| crystal | space group | system | measured | method | remark | result |
|---|---|---|---|---|---|---|
| cubic RbH | Fm-3m, cubic | on the lattice of KH | - | PBE | - | hole mass (harmonic mean over directions) 0.753 m_e |
| Si4GeSn3 | R3m | +1.6% biaxial strain in the (0001) plane, other dimensions held | - | r²SCAN | - | density of states within about 0.2 eV of the Fermi level 0.134 states/eV per atom |
| hexagonal Nb3VSe6 | P6322, hexagonal | - | - | PBEsol | - | volume 19 Å³ per atom |
| Sb2Te3 | - | 2D sheet, +1% biaxial strain in its plane | - | PET-MAD-S 1.6 (machine-learned potential) | - | lowest optical phonon at the zone centre (negative if imaginary) 46.29 cm⁻¹ |
| orthorhombic InTe | Pnnm, orthorhombic | - | InTe (I4/mcm): band gap 0.22 eV (polycrystal, optical absorption) | LAK | - | theoretical smallest direct gap 1.207 eV |
| trigonal ordered NbWSe2.5Te1.5 | P3m1, trigonal | - | - | rev-vdW-DF2 | - | lattice constant a 3.468 Å; lattice constant c 26.68 Å; density 7.954 g/cm³; mean distance to the nearest neighbour 2.628 Å |
| Sr2PbMgNb2O9 | P-3m1 | at 15 GPa | - | PBE | - | lattice constant a 5.554 Å; lattice constant c 6.804 Å; density 6.728 g/cm³; mean distance to the nearest neighbour 2.101 Å; shortest distance from Mg to its first shell of neighbours 1.975 Å; longest distance from Mg to its first shell of neighbours 1.975 Å |
| CdZnS2 | P3m1 | - | - | PBEsol | - | theoretical band gap 1.3 eV |
| rhombohedral SnBi2P2I2 | R3m, rhombohedral | - | - | PBE+D3(BJ) | - | energy of formation -0.1 eV per atom |
| orthorhombic B2NSb | Amm2, orthorhombic | - | - | PBE+D4 | doubtful | density of states within about 0.4 eV of the Fermi level 0.272 states/eV per atom |
| monoclinic ordered SnS0.5Te0.5 | Cm, monoclinic | -1% uniaxial strain along [100] | - | PBEsol | - | energy relative to the unstrained cell 0.469 meV/atom; uniaxial stress, positive in tension -0.554 GPa |
| hexagonal MgFe6Ga6 | P6/mmm, hexagonal | - | - | LDA | doubtful: it includes the strain energy of another functional's geometry | energy of formation -0.2 eV per atom |
| La2TiFeO6 | P4/mmm | - | - | PBE | - | net moment 0.3 μB per atom |
| orthorhombic Pb3CoTa2O9 | Cmm2, orthorhombic | - | - | r²SCAN | - | theoretical gap between filled and empty bands at the mesh's k-points, which can be wider than the band gap (0 if under 0.1 eV) 0.00 eV |
| rhombohedral Bi2FeAlO6 | R3, rhombohedral | +1.5% biaxial strain in the (0001) plane | - | MACE-MPA-0 (machine-learned potential) | - | energy relative to the unstrained cell 5.185 meV/atom; mean in-plane stress, positive in tension 4.417 GPa |
| Fe7Pd | Cmmm | -1% uniaxial strain along [100] | - | EAM (force field) | - | volume 12 Å³ per atom |